Simulation summary

Q: What does r2SCAN+rVV10 give for CAsON2S2F5 [P2_1/c, no. 14]?
A: The density ρ is 2.91 g/cm3, the energy relative to the most stable decomposition products is 161 meV/atom and the cohesive energy E_c is 4.03 eV/atom.

Q: What does r2SCAN, quasi-harmonic to first order give for La3Te4 [I-43d, no. 220]?
A: The direction-averaged linear expansion coefficient α_L(300 K) computed with the r2SCAN functional is 17.7 ppm/K, the Grüneisen γ (300 K, r²SCAN) is 2.17 and the (∂P/∂T)_V at 300 K (r2SCAN) is 2.74 MPa/K.
When it is measured, the Grüneisen parameter is 1.76 (295 K, experimental thermodynamic value from Delaire et al. 2009).

Q: What does r2SCAN, with a whole hole give for Ti4VGe3 [P-31m, no. 162] (element: V, hole: whole)?
A: The σ_abs at the first V K-edge XAS peak (FCH) is 0.0428 Mb.

Q: What does DFT (r2SCAN) give for FeInSn [Fddd, no. 70]?
A: The magnetic moment is 0.8 Bohr magnetons per atom.

Task: estimate the G0W0@r2SCAN result for rock-salt CaTe [Fm-3m].
Answer: calculated difference between the direct and fundamental G0W0 band gaps without excitonic effects 1.16 eV

Q: What does DFT (r2SCAN) give for NbNi [Cmcm, no. 63]?
A: The V/N is 14 Å³/atom.

Q: What does r2SCAN+rVV10 give for Sr4Bi2O [I4mm, no. 107]?
A: The G is 27 GPa and the Young's modulus of elasticity is 65 GPa.

Q: What does DFT (r2SCAN) give for SnNb2O6 [C2/c, no. 15]?
A: The magnetic moment is 0.0 Bohr magnetons per atom.

Task: estimate the DFT (r2SCAN) result for the (01-15) surface of Lu2FeAl3 [R-3m].
Answer: E_vac − E_F 3.7 eV

Task: estimate the DFT (r2SCAN) result for ErPdGa [Pnma, no. 62].
Answer: V/N 19 Å³/atom

Task: estimate the the RPA on a second structure type (on r2SCAN's orbitals) result for MgZnSn [F-43m].
Answer: RPA total energy of the ZrBeSi-type polymorph relative to this structure 78 meV/atom and unsigned energy difference vs. the ZrBeSi-type structure (RPA) 78 meV/atom

Task: estimate the DFT (r2SCAN) result for Y2MgSe4 spinel.
Answer: V/N 28 Å³/atom

Task: estimate the DFT (r2SCAN) result for TlNbO4 [P2/c, no. 13].
Answer: magnetic moment 0.0 Bohr magnetons per atom

Task: estimate the DFT (r2SCAN) result for Fe2P-type Pd2Si.
Answer: E_f -0.7 eV/atom
In the lab, Pd2Si (P-62m) shows a formation enthalpy of -240 kJ/mol (298 K).

Q: What does diffusion Monte Carlo on cohesion (with LDA's fixed nodes, against r2SCAN) give for BaAl2Sb2O7 [R32, no. 155]?
A: The DMC correction to E_coh is 0.02 eV/atom.

Task: estimate the DFT (r2SCAN) result for DyMn6GaGe5 [P-6m2, no. 187].
Answer: E_f -0.3 eV/atom